{"formula": "SnPd2Cu", "sg": "P4/mmm", "xc": "HSE", "stiffness matrix element C13 [GPa]": 134.5, "stiffness matrix element C33 [GPa]": 191.8, "stiffness matrix element C44 [GPa]": 64.12, "Voigt-Reuss-Hill Poisson ratio ν_VRH": 0.357, "longitudinal wave velocity of the polycrystalline aggregate [km/s]": 4.435, "transverse acoustic velocity v_T in polycrystalline form [km/s]": 2.094}
{"formula": "Sr2SiO4", "sg": "I4/mmm", "xc": "BEEF-vdW", "stiffness matrix element C13 [GPa]": 78.88, "stiffness matrix element C33 [GPa]": 217.8, "stiffness matrix element C44 [GPa]": 71.82, "Voigt-Reuss-Hill Poisson ratio ν_VRH": 0.238, "longitudinal wave velocity of the polycrystalline aggregate [km/s]": 6.617, "transverse acoustic velocity v_T in polycrystalline form [km/s]": 3.880}
{"formula": "Mg2CdHgSe4", "sg": "I-42m", "xc": "r²SCAN", "stiffness matrix element C13 [GPa]": 44.21, "stiffness matrix element C33 [GPa]": 59.97, "stiffness matrix element C44 [GPa]": 23.39, "Voigt-Reuss-Hill Poisson ratio ν_VRH": 0.357, "longitudinal wave velocity of the polycrystalline aggregate [km/s]": 3.756, "transverse acoustic velocity v_T in polycrystalline form [km/s]": 1.773}
{"formula": "CaPO3", "sg": "R-3", "xc": "GGA-PBEsol", "stiffness matrix element C13 [GPa]": 112.2, "stiffness matrix element C33 [GPa]": 297.6, "stiffness matrix element C44 [GPa]": 40.98, "median of the optical transition energies [eV]": 7.131, "Voigt-Reuss-Hill Poisson ratio ν_VRH": 0.376, "longitudinal wave velocity of the polycrystalline aggregate [km/s]": 7.934}
{"formula": "germanium disulfide (GeS2)", "sg": "P3121", "xc": "r²SCAN", "stiffness matrix element C13 [GPa]": 13.66, "stiffness matrix element C33 [GPa]": 98.18, "stiffness matrix element C44 [GPa]": 21.68, "Voigt-Reuss-Hill Poisson ratio ν_VRH": 0.280, "longitudinal wave velocity of the polycrystalline aggregate [km/s]": 4.073, "transverse acoustic velocity v_T in polycrystalline form [km/s]": 2.250}
{"formula": "KScBi2O6", "sg": "R3", "xc": "r²SCAN", "stiffness matrix element C13 [GPa]": 69.79, "stiffness matrix element C33 [GPa]": 122.1, "stiffness matrix element C44 [GPa]": 46.37, "Voigt-Reuss-Hill Poisson ratio ν_VRH": 0.317, "longitudinal wave velocity of the polycrystalline aggregate [km/s]": 5.019, "transverse acoustic velocity v_T in polycrystalline form [km/s]": 2.598}
{"formula": "Cs2TlCl5", "sg": "I4mm", "xc": "DFT-LDA", "stiffness matrix element C13 [GPa]": 17.86, "stiffness matrix element C33 [GPa]": 24.97, "stiffness matrix element C44 [GPa]": 5.23, "Voigt-Reuss-Hill Poisson ratio ν_VRH": 0.373, "longitudinal wave velocity of the polycrystalline aggregate [km/s]": 2.503, "transverse acoustic velocity v_T in polycrystalline form [km/s]": 1.126}
{"formula": "W2VS5Te", "sg": "P3m1", "case": "constrained to the W2ZrS5Te lattice", "xc": "rVV10", "stiffness matrix element C13 [GPa]": 5.58, "stiffness matrix element C33 [GPa]": 33.40, "stiffness matrix element C44 [GPa]": 11.24, "max. atomic spin moment m_s [Bohr magnetons]": 0.825, "Voigt-Reuss-Hill Poisson ratio ν_VRH": 0.199}
{"formula": "TaCo4Si5", "sg": "P4/mmm", "case": "constrained to the TaCo4Al5 lattice", "xc": "r²SCAN", "stiffness matrix element C13 [GPa]": 133.5, "stiffness matrix element C33 [GPa]": 194.8, "stiffness matrix element C44 [GPa]": 31.53, "max. atomic spin moment m_s [Bohr magnetons]": 0.988, "Voigt-Reuss-Hill Poisson ratio ν_VRH": 0.401, "longitudinal wave velocity of the polycrystalline aggregate [km/s]": 5.060}
{"formula": "YOBr", "sg": "R-3m", "case": "on the lattice of YOCl", "xc": "r2SCAN+D3(BJ)", "stiffness matrix element C13 [GPa]": 49.76, "stiffness matrix element C33 [GPa]": 121.9, "stiffness matrix element C44 [GPa]": 32.60, "Voigt-Reuss-Hill Poisson ratio ν_VRH": 0.299}
{"formula": "LaCr2SiGeC", "sg": "P4mm", "xc": "r²SCAN", "stiffness matrix element C13 [GPa]": 60.39, "stiffness matrix element C33 [GPa]": 227.6, "stiffness matrix element C44 [GPa]": 93.83, "max. atomic spin moment m_s [Bohr magnetons]": 1.815, "Voigt-Reuss-Hill Poisson ratio ν_VRH": 0.208, "longitudinal wave velocity of the polycrystalline aggregate [km/s]": 6.373}
{"formula": "RaAgSF", "sg": "P4/nmm", "xc": "GGA-PBEsol", "stiffness matrix element C13 [GPa]": 46.98, "stiffness matrix element C33 [GPa]": 75.27, "stiffness matrix element C44 [GPa]": 32.85, "Voigt-Reuss-Hill Poisson ratio ν_VRH": 0.308, "longitudinal wave velocity of the polycrystalline aggregate [km/s]": 3.539, "transverse acoustic velocity v_T in polycrystalline form [km/s]": 1.863}
{"formula": "Mn2Ru3Pt2Ni3", "sg": "P4/mmm", "xc": "GGA-PBEsol", "stiffness matrix element C13 [GPa]": 158.3, "stiffness matrix element C33 [GPa]": 322.8, "stiffness matrix element C44 [GPa]": 158.5, "max. atomic spin moment m_s [Bohr magnetons]": 2.710, "Voigt-Reuss-Hill Poisson ratio ν_VRH": 0.246, "longitudinal wave velocity of the polycrystalline aggregate [km/s]": 5.165}
{"formula": "Sr2RhMnN", "sg": "P4/mmm", "xc": "GGA-PBEsol", "stiffness matrix element C13 [GPa]": 36.07, "stiffness matrix element C33 [GPa]": 275.6, "stiffness matrix element C44 [GPa]": 33.94, "max. atomic spin moment m_s [Bohr magnetons]": 3.982, "Voigt-Reuss-Hill Poisson ratio ν_VRH": 0.278, "longitudinal wave velocity of the polycrystalline aggregate [km/s]": 4.554}
{"formula": "TiCuAl2", "sg": "P4/mmm", "case": "constrained to the TiPtAl2 lattice", "xc": "GGA-PBEsol", "stiffness matrix element C13 [GPa]": 78.28, "stiffness matrix element C33 [GPa]": 143.1, "stiffness matrix element C44 [GPa]": 93.33, "Voigt-Reuss-Hill Poisson ratio ν_VRH": 0.245, "longitudinal wave velocity of the polycrystalline aggregate [km/s]": 6.372, "transverse acoustic velocity v_T in polycrystalline form [km/s]": 3.705}
{"formula": "BeHgSnSe4", "sg": "I-4", "xc": "r²SCAN", "stiffness matrix element C13 [GPa]": 34.18, "stiffness matrix element C33 [GPa]": 57.01, "stiffness matrix element C44 [GPa]": 28.79, "Voigt-Reuss-Hill Poisson ratio ν_VRH": 0.287, "longitudinal wave velocity of the polycrystalline aggregate [km/s]": 3.361, "transverse acoustic velocity v_T in polycrystalline form [km/s]": 1.838}
{"formula": "BaZn2Si", "sg": "R3m", "xc": "GGA-PBEsol", "stiffness matrix element C13 [GPa]": 26.49, "stiffness matrix element C33 [GPa]": 77.61, "stiffness matrix element C44 [GPa]": 32.14, "Voigt-Reuss-Hill Poisson ratio ν_VRH": 0.262, "longitudinal wave velocity of the polycrystalline aggregate [km/s]": 4.057, "transverse acoustic velocity v_T in polycrystalline form [km/s]": 2.303}
{"formula": "PbGeTeO6", "sg": "P-6c2", "xc": "r²SCAN", "stiffness matrix element C13 [GPa]": 61.57, "stiffness matrix element C33 [GPa]": 133.8, "stiffness matrix element C44 [GPa]": 33.37, "Voigt-Reuss-Hill Poisson ratio ν_VRH": 0.318, "longitudinal wave velocity of the polycrystalline aggregate [km/s]": 5.164, "transverse acoustic velocity v_T in polycrystalline form [km/s]": 2.668}
{"formula": "KInSe2", "sg": "R-3m", "xc": "r²SCAN", "stiffness matrix element C13 [GPa]": 22.59, "stiffness matrix element C33 [GPa]": 67.31, "stiffness matrix element C44 [GPa]": 22.16, "Voigt-Reuss-Hill Poisson ratio ν_VRH": 0.275, "longitudinal wave velocity of the polycrystalline aggregate [km/s]": 3.845, "transverse acoustic velocity v_T in polycrystalline form [km/s]": 2.143}
{"formula": "CdMg7S6Se2", "sg": "P3m1", "xc": "r²SCAN", "stiffness matrix element C13 [GPa]": 38.35, "stiffness matrix element C33 [GPa]": 98.10, "stiffness matrix element C44 [GPa]": 16.91, "Voigt-Reuss-Hill Poisson ratio ν_VRH": 0.346, "longitudinal wave velocity of the polycrystalline aggregate [km/s]": 5.527, "transverse acoustic velocity v_T in polycrystalline form [km/s]": 2.680}
{"formula": "strontium zinc oxide (SrZnO2)", "sg": "R-3m", "xc": "vdW-DF2", "stiffness matrix element C13 [GPa]": 43.55, "stiffness matrix element C33 [GPa]": 175.5, "stiffness matrix element C44 [GPa]": 6.72, "Voigt-Reuss-Hill Poisson ratio ν_VRH": 0.374}
{"formula": "Li2TeI6", "sg": "R-3", "xc": "rVV10", "stiffness matrix element C13 [GPa]": 10.04, "stiffness matrix element C33 [GPa]": 25.87, "stiffness matrix element C44 [GPa]": 7.40, "Voigt-Reuss-Hill Poisson ratio ν_VRH": 0.275}
{"formula": "Hf2WPt", "sg": "P4/mmm", "xc": "GGA-PBEsol", "stiffness matrix element C13 [GPa]": 140.4, "stiffness matrix element C33 [GPa]": 290.9, "stiffness matrix element C44 [GPa]": 79.55, "Voigt-Reuss-Hill Poisson ratio ν_VRH": 0.335, "longitudinal wave velocity of the polycrystalline aggregate [km/s]": 4.117, "transverse acoustic velocity v_T in polycrystalline form [km/s]": 2.052}
{"formula": "YGaCl6", "sg": "R-3", "xc": "GGA-PBEsol", "stiffness matrix element C13 [GPa]": 22.07, "stiffness matrix element C33 [GPa]": 62.75, "stiffness matrix element C44 [GPa]": 28.36, "Voigt-Reuss-Hill Poisson ratio ν_VRH": 0.218, "longitudinal wave velocity of the polycrystalline aggregate [km/s]": 4.042, "transverse acoustic velocity v_T in polycrystalline form [km/s]": 2.428}
{"formula": "Ca2MgS3", "sg": "P-3m1", "xc": "GGA-PBEsol", "stiffness matrix element C13 [GPa]": 41.06, "stiffness matrix element C33 [GPa]": 118.7, "stiffness matrix element C44 [GPa]": 47.89, "Voigt-Reuss-Hill Poisson ratio ν_VRH": 0.236, "longitudinal wave velocity of the polycrystalline aggregate [km/s]": 6.765, "transverse acoustic velocity v_T in polycrystalline form [km/s]": 3.976}
{"formula": "Pb2CdZnO2S2", "sg": "P3m1", "xc": "rVV10", "stiffness matrix element C13 [GPa]": 47.81, "stiffness matrix element C33 [GPa]": 93.59, "stiffness matrix element C44 [GPa]": 21.73, "Voigt-Reuss-Hill Poisson ratio ν_VRH": 0.341}
{"formula": "UAsS", "sg": "P4/nmm", "measured": "ordered moment = 1.24 μB (for U, by neutron scattering)", "xc": "GGA-PBEsol", "stiffness matrix element C13 [GPa]": 42.20, "stiffness matrix element C33 [GPa]": 206.1, "stiffness matrix element C44 [GPa]": 67.85, "max. atomic spin moment m_s [Bohr magnetons]": 1.855, "Voigt-Reuss-Hill Poisson ratio ν_VRH": 0.256, "longitudinal wave velocity of the polycrystalline aggregate [km/s]": 4.438}
{"formula": "ZrSSe", "sg": "P63mc", "xc": "rev-vdW-DF2", "stiffness matrix element C13 [GPa]": 8.98, "stiffness matrix element C33 [GPa]": 37.70, "stiffness matrix element C44 [GPa]": 6.94, "Voigt-Reuss-Hill Poisson ratio ν_VRH": 0.253}
{"formula": "CaCoAuSi2", "sg": "I-4m2", "xc": "GGA-PBEsol", "stiffness matrix element C13 [GPa]": 88.71, "stiffness matrix element C33 [GPa]": 207.2, "stiffness matrix element C44 [GPa]": 68.10, "max. atomic spin moment m_s [Bohr magnetons]": 0.941, "Voigt-Reuss-Hill Poisson ratio ν_VRH": 0.281, "longitudinal wave velocity of the polycrystalline aggregate [km/s]": 5.204}
{"formula": "ScHI2", "sg": "R3m", "xc": "r2SCAN+D3(BJ)", "stiffness matrix element C13 [GPa]": 5.67, "stiffness matrix element C33 [GPa]": 33.55, "stiffness matrix element C44 [GPa]": 7.06, "Voigt-Reuss-Hill Poisson ratio ν_VRH": 0.263}
{"formula": "Co4LiIn3", "sg": "P4/mmm", "xc": "r²SCAN", "stiffness matrix element C13 [GPa]": 81.87, "stiffness matrix element C33 [GPa]": 174.7, "stiffness matrix element C44 [GPa]": 65.06, "max. atomic spin moment m_s [Bohr magnetons]": 1.706, "Voigt-Reuss-Hill Poisson ratio ν_VRH": 0.290, "longitudinal wave velocity of the polycrystalline aggregate [km/s]": 4.573}
{"formula": "FeRh2In3", "sg": "P4/mmm", "xc": "r²SCAN", "remark": "not the ground state", "stiffness matrix element C13 [GPa]": 114.1, "stiffness matrix element C33 [GPa]": 169.4, "stiffness matrix element C44 [GPa]": 76.05, "max. atomic spin moment m_s [Bohr magnetons]": 2.708, "Voigt-Reuss-Hill Poisson ratio ν_VRH": 0.361}